DFT results

compound & space group & observed & functional & volume [Å³/atom] \\
\hline
orthorhombic rhodium germanide & Pnma, no. 62 & volume = 15.01 Å³/atom (diffraction) & HSEsol & 14.5 \\
orthorhombic Ba₃Gd₂P₄S₁₆ & Pbcn, no. 60 & volume = 24.87 Å³/atom (293 K, diffraction) & GGA-PBEsol & 24.3 \\
post-perovskite calcium iridate & - & volume = 11.34 Å³/atom (diffraction) & rev-vdW-DF2 & 11.3 \\
α-ThSi2-type lanthanum disilicide & - & - & rVV10 & 22.2 \\
orthorhombic Cd₄P₂I₃ & Pbca, no. 61 & volume = 28.83 Å³/atom (diffraction) & rev-vdW-DF2 & 29.1 \\
trigonal cerium(III) oxide & P3̄m1, no. 164 & Ce2O3 (P321): volume = 15.80 Å³/atom (diffraction) & r²SCAN & 15.7 \\
CsGdCdSe3 & Cmcm & volume = 31.48 Å³/atom (153 K, diffraction) & BLYP & 36.0 \\
L12 LiAl₃ & - & - & PBE+D3 & 15.6 \\
monoclinic sodium trihydrogen selenite & P2₁/c, no. 14 & - & vdW-DF3-opt2 & 11.6 \\
hcp Mg & P63/mmc & volume = 23.24 Å³/atom (diffraction) & r²SCAN & 22.4 \\
trigonal EuZn₂P₂ & P3̄m1, no. 164 & - & RPBE & 20.6 \\
NaAlGe & P4/nmm & volume = 21.46 Å³/atom (diffraction) & PBE0 & 21.2 \\
A15 V₃Ge & Pm3̄n, no. 223 & volume = 13.55 Å³/atom (diffraction) & BEEF-vdW & 13.5 \\
hexagonal Cs₂W₃O₉(TeO₃) & P6₃, no. 173 & volume = 16.03 Å³/atom (296 K, diffraction) & DFT-LDA & 15.2 \\
cubic barium zinc tungstate & Fm3̄m, no. 225 & volume = 13.37 Å³/atom (diffraction) & B3LYP & 13.9 \\
C14 ScMn2 & P63/mmc & - & PET-OMat (a learned potential that was trained on PBE), at its own relaxed structure and not DFT's & 14.0 \\